| formula | space group | case | experiment | method | calculated band gap [eV] |
|---|---|---|---|---|---|
| Ba1 O3 Ti1 | C222_1 | - | Ba1 O3 Ti1 (P4mm): band gap = 3.2 eV | HSE | 3.66 |
| Al1 F12 Li1 Sn2 | R-3 | - | - | DD-r2SCANH with spin-orbit coupling | 10.76 |
| Na8Li2H(CH3)(CN2)4 | P-1 | - | - | HSE | 4.93 |
| Be3 O12 Si3 Zn4 | P-43n | - | - | HSE | 4.55 |
| H1 Mo1 O6 V1 | P-1 | - | - | r2SCAN+D4 | 2.68 |
| Ca3 F2 N2 Sr1 | R-3m | - | - | HSE | 2.83 |
| Al2 As4 Hg1 Si1 | I-42m | - | - | r2SCAN+rVV10 | 1.54 |
| Mo2 O11 Ta2 | R-3m | - | - | DD-r2SCANH with spin-orbit coupling | 4.89 |
| H3 K1 N2 Sr1 | P2_1/m | - | - | vdW-DF3-opt2 | 1.26 |
| K3GaV2O8 | C2 | - | - | GW (G0W0 from r2SCAN) | 6.24 |
| F1 La4 O23 W6 | P-1 | - | - | HSE | 2.53 |
| Ga4 O9 Sb2 | Pbam | - | - | r²SCAN | 3.28 |
| Ba32Ti7SiN32 | P1 | - | - | r2SCANh | 1.85 |
| Ca1 O6 V2 | R-3 | - | - | r²SCAN | 2.95 |
| Ta17Se3S4 | P4mm | - | - | r2SCAN+rVV10 | 0.00 |
| ordered WSe0.25S1.75 | P6_3mc | - | - | HSE | 1.74 |
| Sc4SiTe4 | I4/m | - | - | r²SCAN | 0.00 |
| ordered CdTe0.5Se0.5 | R3m | start: r²SCAN | - | GW (G0W0 from r2SCAN) | 1.30 |
| RbPb2I2Br3 | I-42m | - | - | HSE | 3.39 |
| Ca16 Hf15 O48 Te1 | P-1 | - | - | GGA-PBEsol | 2.92 |
| Al3 Cu2 Mg1 P1 S5 | R3m | - | - | r²SCAN | 0.00 |
| As3 Mo2 Sb1 Te4 | P3m1 | - | - | HSE06+D3 | 0.00 |
| Cs1 Hf2 P3 | P-3m1 | - | - | HSE06 with spin-orbit coupling | 0.00 |
| Ge1 Mg1 O6 Te1 | P-31c | - | - | DD-r2SCANH with spin-orbit coupling | 6.33 |